DFT results

PET-MAD-S 1.6+D3(BJ) (machine-learned potential) run on Cd3S2Se (space group P3m1) (remark: without LO-TO splitting) finished: highest-frequency Γ mode without LO–TO splitting = 296 1/cm
PET-OMAD-S (machine-learned potential) run on tetragonal Ca2HgH6 (space group I4/mmm, #139) (remark: without LO-TO splitting) finished: highest-frequency Γ mode without LO–TO splitting = 1283 1/cm
LDA run on orthorhombic LiSi2N3 (space group Cmc21, #36) (remark: without LO-TO splitting) finished: highest-frequency Γ mode without LO–TO splitting = 1072 1/cm
PET-OMAD-S (machine-learned potential) run on K3Sb (space group P63/mmc) (remark: without LO-TO splitting) finished: highest-frequency Γ mode without LO–TO splitting = 130 1/cm
PBEsol run on tetragonal hafnium germanate (space group P-421m, #113), biaxial ε∥ = +1.2%, (001) plane (remark: without LO-TO splitting) finished: highest-frequency Γ mode without LO–TO splitting = 789 1/cm
PBE run on tetragonal ordered PbZr0.5Ti0.5O3 (space group P4/mmm, #123) (remark: without LO-TO splitting) finished: highest-frequency Γ mode without LO–TO splitting = 708 1/cm
PBEsol run on SiSn (space group Fm-3m) (remark: without LO-TO splitting) finished: highest-frequency Γ mode without LO–TO splitting = 202 1/cm
PBEsol run on hexagonal K5AgS3 (space group P-62m, #189), biaxial ε∥ = -3%, (0001) plane (remark: without LO-TO splitting) finished: highest-frequency Γ mode without LO–TO splitting = 283 1/cm
MACE-MPA-0 (machine-learned potential) run on rhombohedral ScGa3O6 (space group R3, #146) (remark: without LO-TO splitting) finished: highest-frequency Γ mode without LO–TO splitting = 637 1/cm
PBE+D3(BJ) run on rhombohedral SnSb2O6 (space group R3, #146) (remark: without LO-TO splitting) finished: highest-frequency Γ mode without LO–TO splitting = 682 1/cm
PET-MAD-S 1.6 (machine-learned potential) run on LiPd2Sn (space group Fm-3m) (remark: without LO-TO splitting) finished: highest-frequency Γ mode without LO–TO splitting = 348 1/cm
PBEsol run on cubic SrSn3 (space group Pm-3m, #221) (remark: without LO-TO splitting) finished: highest-frequency Γ mode without LO–TO splitting = 152 1/cm
PBEsol run on orthorhombic AsTaO4 (space group Cmmm, #65) (remark: without LO-TO splitting) finished: highest-frequency Γ mode without LO–TO splitting = 733 1/cm
GFN1-xTB (tight binding) run on SnSi4C5 (space group P3m1), +1.6% biaxial strain in the (0001) plane, other dimensions held (remark: without LO-TO splitting) finished: highest-frequency Γ mode without LO–TO splitting = 838 1/cm
SevenNet-l3i5+D3(BJ) (machine-learned potential) run on chalcopyrite cadmium silicon arsenide (space group I-42d, #122) (remark: without LO-TO splitting) finished: highest-frequency Γ mode without LO–TO splitting = 348 1/cm
PBE run on cubic scandium antimonide (space group Fm-3m, #225), keeping the ScAs lattice (remark: without LO-TO splitting) finished: highest-frequency Γ mode without LO–TO splitting = 298 1/cm
GFN1-xTB (tight binding) run on tetragonal ordered In0.5Ga0.5N (space group P-4m2, #115), biaxial ε∥ = +1%, (001) plane (remark: without LO-TO splitting) finished: highest-frequency Γ mode without LO–TO splitting = 430 1/cm
MACE-MPA-0 (machine-learned potential) run on NiCdInZn (space group P4mm) (remark: without LO-TO splitting) finished: highest-frequency Γ mode without LO–TO splitting = 168 1/cm
PBEsol run on AgCuBr2 (space group P3m1) (remark: without LO-TO splitting) finished: highest-frequency Γ mode without LO–TO splitting = 175 1/cm
LDA run on SrAgAs (space group P63/mmc), +1.2% uniaxial strain along [1-100] (remark: without LO-TO splitting) finished: highest-frequency Γ mode without LO–TO splitting = 189 1/cm
PET-MAD-S 1.6 (machine-learned potential) run on orthorhombic VWMoSi6 (space group Fmm2, #42) (remark: without LO-TO splitting) finished: highest-frequency Γ mode without LO–TO splitting = 454 1/cm
PBEsol run on zinc oxide (remark: without LO-TO splitting) finished: highest-frequency Γ mode without LO–TO splitting = 531 1/cm; vs lab value: highest zone-centre phonon 552 cm⁻¹ (the silent B1 mode, at 10 K, by inelastic neutron scattering, on a single crystal)
PET-MAD-S 1.6 (machine-learned potential) run on Cu3AsSe2S2 (space group Cmm2) (remark: without LO-TO splitting) finished: highest-frequency Γ mode without LO–TO splitting = 344 1/cm
PET-MAD-S 1.6 (machine-learned potential) run on zinc-blende Si0.5Ge0.5 (space group F-43m, #216) (remark: without LO-TO splitting) finished: highest-frequency Γ mode without LO–TO splitting = 411 1/cm; vs lab value: Si0.5Ge0.5 (diamond-type random alloy, Fd-3m): highest zone-centre phonon 490 cm⁻¹ (film, 300 K, Raman scattering)
MACE-MPA-0 (machine-learned potential) run on tetragonal TaNbS5 (space group I4mm, #107) (remark: without LO-TO splitting) finished: highest-frequency Γ mode without LO–TO splitting = 473 1/cm
MACE-MPA-0 (machine-learned potential) run on cubic NiSnC (space group F-43m, #216) (remark: without LO-TO splitting) finished: highest-frequency Γ mode without LO–TO splitting = 249 1/cm
PBE run on rhombohedral LaScAl2O6 (space group R32, #155) (remark: without LO-TO splitting) finished: highest-frequency Γ mode without LO–TO splitting = 732 1/cm
MACE-MPA-0+D3(BJ) (machine-learned potential) run on wurtzite zinc selenide (remark: without LO-TO splitting) finished: highest-frequency Γ mode without LO–TO splitting = 212 1/cm; vs lab value: ZnSe (zinc blende, F-43m): highest zone-centre phonon 205 cm⁻¹ (powder, 300 K, Raman scattering)
PET-OMat-S (machine-learned potential) run on RuTiO4 (space group Cmmm) (remark: without LO-TO splitting) finished: highest-frequency Γ mode without LO–TO splitting = 707 1/cm
PBEsol run on tetragonal ordered Ge0.5Si0.5O2 (space group I41/amd, #141) (remark: without LO-TO splitting) finished: highest-frequency Γ mode without LO–TO splitting = 978 1/cm
MACE-MPA-0 (machine-learned potential) run on tetragonal Ti2HfC3 (space group I4/mmm, #139) (remark: without LO-TO splitting) finished: highest-frequency Γ mode without LO–TO splitting = 663 1/cm
PBE run on trigonal lanthanum scandate (space group P3m1, #156), keeping the LaYO3 lattice (remark: without LO-TO splitting) finished: highest-frequency Γ mode without LO–TO splitting = 582 1/cm